Relaxed structures from a DFT study of As on O's site in TiO2 (P42/mnm)

They can include metastable forms and reference structures, such as a clean host or a free molecule. Learned potentials proposed many of the starting structures, and made any amorphous part.

A periodic cell (1 As, 51 O and 26 Ti atoms, charge +6, net moment 1 μB), relaxed in HSE06 with forces of up to 0.20 eV/Å left:
78
Lattice="9.1927 0 -2.9531 0 4.5963 -8.8593 4.5963 9.1927 0" pbc="T T T"
Ti 6.864 7.013 -10.39
O 10.097 8.248 -10.352
O 10.098 12.91 -10.37
O 8.264 5.514 -10.329
O 8.294 10.053 -10.324
Ti 11.45 11.345 -10.227
Ti 4.992 4.605 -8.871
As 2.253 4.69 -8.873
O 6.005 6.073 -8.862
O 10.637 6.082 -8.886
O 3.131 7.75 -8.86
O 7.801 7.807 -8.865
O 5.974 10.62 -8.866
O 7.803 12.415 -8.87
O 12.374 12.35 -8.898
Ti 9.332 4.803 -8.848
Ti 9.254 9.055 -8.838
Ti 4.6 9.229 -8.846
O 10.578 10.563 -8.81
O 1.06 3.954 -7.609
O 3.463 5.402 -7.592
O 5.532 3.742 -7.354
O 8.321 5.512 -7.423
Ti 6.933 6.964 -7.366
O 5.502 8.334 -7.381
O 10.102 8.292 -7.356
O 3.668 10.028 -7.365
O 8.293 10.052 -7.396
Ti 6.977 11.275 -7.371
Ti 11.593 11.53 -7.413
O 12.949 10.115 -7.332
Ti 2.43 7.155 -7.209
Ti 9.079 4.539 -5.96
O 3.189 3.166 -5.947
O 7.78 3.197 -5.904
O 5.958 6.041 -5.939
O 10.588 5.993 -5.909
O 7.782 7.791 -5.903
Ti 4.686 9.196 -5.899
Ti 9.272 9.25 -5.868
O 5.966 10.648 -5.94
O 10.578 10.601 -5.907
Ti 4.579 4.515 -5.833
O 3.269 7.834 -5.819
Ti 2.257 2.326 -4.494
O 0.893 3.735 -4.478
O 5.462 3.731 -4.451
Ti 6.88 6.898 -4.533
Ti 6.783 2.25 -4.401
O 10.077 3.685 -4.434
O 3.703 5.5 -4.449
O 8.277 5.475 -4.445
Ti 11.364 6.756 -4.4
O 10.042 8.288 -4.395
O 5.519 8.357 -4.393
O 8.27 10.076 -4.426
O 12.848 10.106 -4.423
Ti 2.364 6.929 -4.25
O 3.237 3.236 -3.038
O 7.753 3.208 -2.974
Ti 9.15 4.576 -3.022
O 5.955 6.04 -2.956
Ti 9.087 9.086 -3.013
Ti 4.654 9.312 -2.979
O 5.949 1.429 -2.93
O 1.43 1.496 -2.931
Ti 4.605 4.719 -2.933
O 10.535 5.949 -2.936
O 12.307 7.675 -2.938
O 3.231 7.775 -2.877
O 7.772 7.753 -2.93
Ti 13.297 9.107 -2.939
Ti 2.395 2.576 -1.643
Ti 6.972 6.674 -1.557
O 5.469 3.743 -1.481
O 3.642 5.445 -1.465
O 3.468 0.803 -1.297
O 5.652 8.55 -1.253

A periodic cell (1 As, 51 O and 26 Ti atoms, charge +7), relaxed in DD-RSH-CAM with forces of up to 0.16 eV/Å left:
78
Lattice="9.1927 0 -2.9531 0 4.5963 -8.8593 4.5963 9.1927 0" pbc="T T T"
O 8.392 5.454 -10.335
Ti 7.18 6.804 -10.275
O 10.079 8.303 -10.33
O 8.319 10.128 -10.251
Ti 11.485 11.383 -10.239
O 10.141 12.797 -10.243
O 1.535 6.039 -8.892
O 6.081 6.002 -8.859
Ti 4.823 9.376 -8.865
Ti 9.112 4.473 -8.799
Ti 4.704 4.637 -8.801
O 10.575 5.992 -8.793
O 7.804 7.82 -8.826
Ti 9.256 9.18 -8.775
O 6.08 10.61 -8.849
O 10.644 10.552 -8.796
O 12.399 12.331 -8.829
O 7.794 12.436 -8.838
Ti 4.578 13.476 -8.762
O 3.736 5.547 -7.378
O 8.305 5.506 -7.389
Ti 6.843 6.987 -7.384
O 5.434 8.278 -7.421
O 3.717 10.034 -7.446
O 12.91 10.046 -7.355
O 0.909 3.66 -7.336
O 5.483 3.718 -7.34
Ti 11.427 7.019 -7.326
O 10.073 8.342 -7.282
O 8.35 10.13 -7.326
Ti 11.516 11.433 -7.289
Ti 7.055 11.528 -7.34
Ti 2.183 6.806 -7.16
O 3.176 3.233 -5.868
O 7.77 3.235 -5.872
Ti 4.597 4.666 -5.95
Ti 9.105 4.774 -5.935
O 6.042 5.991 -5.899
O 10.605 5.98 -5.884
O 3.103 7.805 -5.917
O 7.755 7.853 -5.866
Ti 4.607 9.272 -5.935
O 6.027 10.589 -5.896
Ti 9.158 9.314 -5.797
O 10.639 10.631 -5.815
Ti 2.194 2.426 -4.46
O 3.722 5.632 -4.49
Ti 6.927 6.863 -4.499
O 5.467 8.27 -4.459
O 10.099 8.257 -4.466
O 8.567 1.131 -4.35
Ti 6.824 2.532 -4.414
O 0.829 3.693 -4.385
O 10.014 3.666 -4.397
O 8.305 5.518 -4.399
Ti 11.428 6.786 -4.377
O 5.42 3.716 -4.289
O 8.445 10.222 -4.19
O 3.146 3.387 -3.115
Ti 4.58 8.963 -3.069
Ti 4.515 4.997 -3.007
O 1.376 1.378 -2.906
O 6.086 1.417 -2.92
O 7.787 3.253 -2.893
O 10.56 6.01 -2.921
O 6.008 6.062 -2.911
O 3.187 7.763 -2.896
O 7.814 7.757 -2.94
O 12.358 7.767 -2.926
Ti 9.31 8.79 -2.909
Ti 9.098 4.692 -2.798
Ti 4.415 2.246 -2.553
O 3.91 0.873 -1.535
O 5.249 3.562 -1.499
O 5.479 8.287 -1.458
As 0.857 2.012 -1.442
O 3.697 5.52 -1.392
Ti 6.954 7 -1.442

A periodic cell (1 As, 51 O and 26 Ti atoms, charge +6, net moment 1 μB), relaxed in DD-RSH-CAM with forces of up to 0.11 eV/Å left:
78
Lattice="9.1927 0 -2.9531 0 4.5963 -8.8593 4.5963 9.1927 0" pbc="T T T"
Ti 6.867 7.01 -10.388
O 10.084 12.914 -10.36
O 8.267 5.51 -10.329
O 10.098 8.259 -10.35
O 8.302 10.047 -10.327
Ti 11.452 11.348 -10.237
Ti 4.979 4.621 -8.871
As 2.247 4.682 -8.872
O 6.012 6.073 -8.862
O 10.633 6.084 -8.883
O 3.121 7.755 -8.861
O 7.803 7.806 -8.864
O 5.991 10.609 -8.864
O 12.353 12.336 -8.893
O 7.782 12.412 -8.869
Ti 9.322 4.805 -8.841
Ti 9.253 9.058 -8.832
Ti 4.609 9.229 -8.846
O 10.585 10.562 -8.815
O 1.055 3.968 -7.614
O 3.447 5.397 -7.604
O 5.519 3.749 -7.359
O 8.326 5.514 -7.421
Ti 6.929 6.969 -7.366
O 5.498 8.335 -7.379
O 10.101 8.295 -7.354
O 3.677 10.034 -7.367
O 8.301 10.05 -7.393
Ti 6.982 11.273 -7.365
Ti 11.577 11.526 -7.404
O 12.948 10.117 -7.336
Ti 2.42 7.158 -7.21
Ti 9.081 4.543 -5.96
O 3.191 3.161 -5.945
O 7.78 3.198 -5.909
O 5.968 6.042 -5.938
O 10.6 5.997 -5.911
O 7.773 7.787 -5.901
Ti 4.678 9.2 -5.895
Ti 9.274 9.245 -5.868
O 5.984 10.637 -5.936
O 10.577 10.603 -5.9
Ti 4.59 4.514 -5.828
O 3.268 7.835 -5.828
Ti 2.263 2.328 -4.488
O 0.892 3.737 -4.485
Ti 6.878 6.904 -4.521
Ti 6.798 2.256 -4.408
O 5.462 3.728 -4.45
O 10.076 3.688 -4.442
O 3.711 5.498 -4.447
O 8.282 5.472 -4.45
Ti 11.382 6.758 -4.407
O 10.038 8.285 -4.394
O 5.513 8.356 -4.392
O 8.28 10.07 -4.42
O 12.846 10.098 -4.424
Ti 2.362 6.924 -4.269
O 3.23 3.239 -3.03
O 7.756 3.206 -2.972
Ti 9.157 4.587 -3.025
O 5.966 6.031 -2.95
Ti 9.101 9.081 -3.014
Ti 4.646 9.314 -2.984
O 5.966 1.434 -2.932
O 1.423 1.497 -2.938
Ti 4.607 4.712 -2.936
O 10.541 5.948 -2.944
O 7.772 7.746 -2.93
O 12.295 7.679 -2.937
O 3.222 7.769 -2.883
Ti 13.294 9.102 -2.938
Ti 2.386 2.573 -1.643
Ti 6.978 6.669 -1.557
O 5.47 3.744 -1.48
O 3.657 5.449 -1.464
O 3.451 0.795 -1.286
O 5.645 8.563 -1.248

A periodic cell (52 O and 26 Ti atoms), relaxed in HSE06 with forces of up to 0.15 eV/Å left:
78
Lattice="9.1927 0 -2.9531 0 4.5963 -8.8593 4.5963 9.1927 0" pbc="T T T"
Ti 7.08 6.884 -10.379
O 10.115 8.323 -10.36
Ti 11.535 11.52 -10.398
O 8.232 5.452 -10.326
O 8.292 10.11 -10.339
O 10.149 12.876 -10.344
O 10.584 6.011 -8.886
O 5.851 6.111 -8.938
O 3.359 7.79 -8.878
O 7.795 7.796 -8.891
Ti 9.191 9.223 -8.879
O 6.019 10.649 -8.875
O 10.583 10.604 -8.869
O 7.827 12.371 -8.851
O 12.398 12.364 -8.857
Ti 4.643 4.475 -8.806
Ti 9.182 4.613 -8.799
Ti 4.658 9.405 -8.776
O 1.317 5.945 -8.693
Ti 2.255 6.852 -7.531
Ti 11.413 6.981 -7.471
Ti 11.545 11.398 -7.45
O 5.529 3.716 -7.381
O 3.711 5.469 -7.414
O 8.244 5.501 -7.446
Ti 6.833 6.875 -7.423
O 10.086 8.322 -7.415
O 5.529 8.372 -7.388
O 3.71 10.107 -7.371
O 8.3 10.086 -7.405
O 12.854 10.061 -7.405
O 5.472 12.861 -7.368
Ti 6.814 11.561 -7.29
O 3.22 3.209 -5.931
O 7.789 3.18 -5.909
Ti 4.522 4.565 -5.94
Ti 9.259 4.611 -5.854
O 5.999 6.048 -5.949
O 10.588 6.024 -5.934
O 3.209 7.793 -5.915
O 7.791 7.8 -5.947
Ti 4.599 9.074 -5.86
Ti 9.122 9.297 -5.929
O 6.015 10.612 -5.887
O 10.575 10.627 -5.901
Ti 6.874 2.422 -4.52
O 5.539 3.793 -4.459
O 10.029 3.798 -4.457
O 3.703 5.525 -4.478
Ti 6.959 6.903 -4.517
Ti 11.549 6.924 -4.521
O 10.124 8.319 -4.462
O 0.909 3.736 -4.431
O 8.271 5.529 -4.449
O 5.485 8.281 -4.441
O 8.295 10.058 -4.433
O 12.861 10.074 -4.416
Ti 2.222 2.241 -4.311
O 5.914 10.554 -3.11
O 3.352 3.211 -2.99
O 7.795 3.173 -2.979
Ti 9.316 4.602 -3.012
Ti 4.643 4.853 -3.044
O 10.602 6.012 -2.967
O 6.023 6.061 -2.955
O 3.192 7.782 -2.987
O 7.834 7.778 -2.976
O 12.392 7.771 -2.968
Ti 9.296 9.088 -3.008
Ti 4.637 9.24 -2.906
O 5.777 1.527 -2.826
O 3.674 0.707 -1.482
Ti 4.077 2.453 -1.523
O 5.472 3.745 -1.49
O 3.724 5.545 -1.497
Ti 7.04 6.918 -1.484
O 5.504 8.334 -1.482
Ti 0.052 0.037 -0.048

A periodic cell (1 As, 51 O and 26 Ti atoms, charge +7), relaxed in r2SCAN with forces of up to 0.32 eV/Å left:
78
Lattice="9.1927 0 -2.9531 0 4.5963 -8.8593 4.5963 9.1927 0" pbc="T T T"
O 10.099 8.286 -10.353
O 8.391 5.482 -10.342
Ti 7.143 6.833 -10.275
O 8.313 10.143 -10.238
Ti 11.503 11.388 -10.24
O 10.145 12.801 -10.217
O 1.549 6.004 -8.887
O 6.073 5.988 -8.865
Ti 4.827 9.335 -8.868
Ti 9.129 4.503 -8.805
Ti 4.677 4.651 -8.8
O 10.57 5.982 -8.79
O 7.802 7.846 -8.822
Ti 9.267 9.172 -8.782
O 10.649 10.537 -8.793
O 6.074 10.609 -8.841
O 12.411 12.345 -8.833
O 7.794 12.463 -8.835
Ti 4.587 13.504 -8.764
O 3.7 10.032 -7.463
O 8.296 5.534 -7.396
O 3.734 5.569 -7.364
Ti 6.847 6.971 -7.378
O 5.407 8.236 -7.412
O 8.352 10.147 -7.352
O 0.926 3.663 -7.328
O 5.497 3.697 -7.347
Ti 11.428 7.016 -7.328
O 10.07 8.328 -7.273
O 12.91 10.065 -7.344
Ti 7.044 11.536 -7.342
Ti 11.51 11.456 -7.295
Ti 2.202 6.814 -7.172
O 3.189 3.242 -5.856
O 7.786 3.25 -5.86
Ti 4.604 4.641 -5.933
Ti 9.106 4.764 -5.933
O 6.053 5.957 -5.895
O 10.613 5.96 -5.893
O 3.11 7.84 -5.908
O 7.75 7.877 -5.878
Ti 4.581 9.262 -5.933
O 6.023 10.569 -5.907
Ti 9.127 9.318 -5.805
O 10.633 10.609 -5.82
Ti 2.196 2.4 -4.46
O 3.724 5.652 -4.506
Ti 6.914 6.87 -4.486
O 10.097 8.248 -4.492
O 5.471 8.251 -4.469
O 8.56 1.143 -4.358
Ti 6.825 2.491 -4.416
O 0.824 3.677 -4.378
O 10.074 3.692 -4.389
O 8.312 5.535 -4.394
Ti 11.426 6.788 -4.373
O 5.397 3.686 -4.273
O 8.431 10.241 -4.202
O 3.111 3.417 -3.088
Ti 4.585 8.976 -3.06
Ti 4.497 4.983 -3.001
O 7.813 7.784 -2.953
O 1.401 1.351 -2.912
O 6.087 1.353 -2.928
O 7.78 3.266 -2.905
O 6.012 6.043 -2.906
O 10.533 6.029 -2.908
O 3.199 7.756 -2.875
O 12.352 7.788 -2.93
Ti 9.344 8.801 -2.904
Ti 9.098 4.699 -2.808
Ti 4.403 2.249 -2.581
O 3.867 0.888 -1.526
O 5.295 3.542 -1.504
O 5.487 8.28 -1.461
As 0.881 2.022 -1.445
O 3.676 5.49 -1.369
Ti 6.961 6.998 -1.447

A periodic cell (52 O and 26 Ti atoms), relaxed in DD-RSH-CAM with forces of up to 0.14 eV/Å left:
78
Lattice="9.1927 0 -2.9531 0 4.5963 -8.8593 4.5963 9.1927 0" pbc="T T T"
Ti 11.593 11.493 -10.378
O 8.275 5.468 -10.314
Ti 7.129 6.886 -10.308
O 10.083 8.329 -10.334
O 8.299 10.119 -10.304
O 10.133 12.819 -10.29
Ti 0.11 4.641 -8.886
O 6.002 6.028 -8.876
O 7.786 7.827 -8.867
Ti 9.233 9.277 -8.888
O 6.025 10.583 -8.876
O 7.771 12.399 -8.853
Ti 4.663 4.613 -8.794
Ti 9.231 4.654 -8.812
O 10.575 6.009 -8.836
O 3.281 7.824 -8.767
Ti 4.507 9.123 -8.808
O 10.61 10.587 -8.849
O 12.384 12.37 -8.849
O 1.33 5.916 -8.669
Ti 2.299 6.898 -7.546
Ti 11.405 7.001 -7.453
O 5.501 3.703 -7.389
O 3.737 5.478 -7.4
O 8.285 5.535 -7.414
Ti 6.907 6.887 -7.377
O 5.502 8.32 -7.377
O 3.725 10.096 -7.392
O 8.314 10.11 -7.363
O 12.854 10.067 -7.403
Ti 6.824 11.518 -7.352
Ti 11.565 11.452 -7.435
O 10.069 8.354 -7.345
O 5.452 12.848 -7.349
O 3.194 3.196 -5.951
O 7.778 3.198 -5.911
Ti 4.536 4.48 -5.925
O 6.037 6.011 -5.936
O 10.613 6.008 -5.934
O 3.167 7.817 -5.914
O 7.763 7.847 -5.887
Ti 4.586 9.098 -5.881
Ti 9.184 9.348 -5.902
O 6.018 10.578 -5.903
O 10.586 10.63 -5.879
Ti 9.251 4.658 -5.832
Ti 6.978 2.372 -4.483
O 3.731 5.579 -4.529
Ti 6.892 6.886 -4.522
Ti 11.567 6.915 -4.489
O 10.098 8.267 -4.502
Ti 2.11 2.284 -4.368
O 0.846 3.713 -4.433
O 5.474 3.727 -4.396
O 9.995 3.821 -4.433
O 8.269 5.541 -4.435
O 5.455 8.262 -4.449
O 12.892 10.101 -4.422
O 8.423 10.189 -4.199
O 3.186 3.361 -3.159
Ti 4.57 4.941 -3.057
O 5.909 10.52 -3.132
Ti 9.292 4.618 -2.998
O 10.596 6.034 -2.958
O 7.802 7.733 -2.962
O 3.193 7.768 -2.971
O 12.367 7.782 -2.964
Ti 9.257 8.766 -2.961
O 5.986 1.429 -2.91
O 7.794 3.197 -2.948
O 6.004 6.045 -2.948
Ti 4.646 9.239 -2.924
Ti 4.34 2.215 -2.447
O 5.337 3.569 -1.61
O 3.819 0.79 -1.532
O 3.724 5.529 -1.478
O 5.49 8.314 -1.482
Ti 6.927 6.859 -1.37
